Crystal; System; observed; Method; Remark; Result
Cu at the Σ3 CSL twist boundary on the (110) plane of bcc Mo; on Mo sites, solute coverage 1.19 atoms/nm²; -; r2SCAN + Landauer transport; "this method missed its lab check on pure metals' clean boundaries; may not be converged"; "specific resistance added to the clean boundary's 0.062 fΩ m²; specific resistance 0.822 fΩ m²; mean electron reflection probability 48.8 %; Landauer conductance per area 0.5930 ×10¹⁵ S/m²"
isolated neutral C–Os atom pair; best candidate found for the electronic ground state; -; scalar-relativistic r2SCAN; -; "energy of the next electron configuration found above the lowest (0.9 Å apart) 0.63 eV; energy of the next electron configuration found above the lowest (1 Å apart) 0.04 eV; energy of the next electron configuration found above the lowest (1.1 Å apart) 0.44 eV; energy of the next electron configuration found above the lowest (1.2 Å apart) 0.30 eV; energy of the next electron configuration found above the lowest (1.3 Å apart) 0.35 eV; energy of the next electron configuration found above the lowest (1.4 Å apart) 0.35 eV"
dissociation of adsorbed RuH(PF₃)₂ into adsorbed Ru(PF₃)₂ and H on Ru(0001); -; -; r2SCAN+rVV10//rev-vdW-DF2; "this method puts whole depositions too far uphill; a bond is so stretched that an adsorbate may be little more than its pieces; a ligand is bound by another atom than usual"; reaction energy (each species adsorbed separately) -0.15 eV
lutetium-doped Hf₀.₅Zr₀.₅O₂, monoclinic P21/c polymorph, 6.25% cation-site substitution, 1.56% of O sites vacant as compensation; coherent with the (001) plane of the polar phase at -2% biaxial strain, in its own most stable orientation, one SQS supercell (Hf₁₅Zr₁₅Lu₂O₆₃); -; LDA; not checked against measurements; "shortest edge of the pseudocubic cell 4.907 Å; middle edge of the pseudocubic cell 5.097 Å; longest edge of the pseudocubic cell 5.323 Å"
amorphous SiO2 with 4.1 OH per nm²; "reaction Mo(CO)6 → Mo(CO)5* + CO at a full inhibitor layer of trimethoxy(propyl)silane (bound by Si(nPr)(OMe)3 + H* → SiC5H13O2* + CH4O; 2.8 per nm²), 1.45 nm² cell, gas at 10 Pa"; -; transition-state theory on ωB97M-V//r2SCAN+rVV10; "not checked against measurements; from a constrained structure, not a true saddle; one patch of a glass that a learned potential made; the slab has a lower form; with estimated vibrations"; log10 of the rate constant of the reaction from the adsorbed state in s⁻¹ (250 °C) -22.6
H-terminated Si(110) (apart from the reaction site); band of the bend of SiH bonded to three Si (6 modes per cell) at the reacting site after the step AsH3(g) → AsH2* + H* (at two bonded surface atoms (bare Si and bare Si)), 1.3 nm² supercell; -; rev-vdW-DF2; "not checked against measurements; the product may have lower forms"; infrared intensity (per cell, field normal to the surface) 4.2 km/mol
V_O near the a-Hf₀.₅Zr₀.₅O₂/a-SiO₂ interface; d = 2.7 Å from interface 1 into a-Hf₀.₅Zr₀.₅O₂, first shell 2 Hf / 1 Zr, EF = EV (a-Hf₀.₅Zr₀.₅O₂), μ ref. O₂ molecule; -; HSE06; "one site in one model; includes a wider rearrangement of the stack; not converged with the cell's size; a lower structure may be missing; not checked against measurements"; formation energy (charge +2) -2.67 eV
CrB-type CaSi; unit cell chosen so that c < a < b; a = 4.59, b = 10.795, c = 3.91 Å (diffraction, on the paper's own axes); r2SCAN; -; "lattice constant a 4.544 Å; lattice constant b 10.696 Å; lattice constant c 3.901 Å"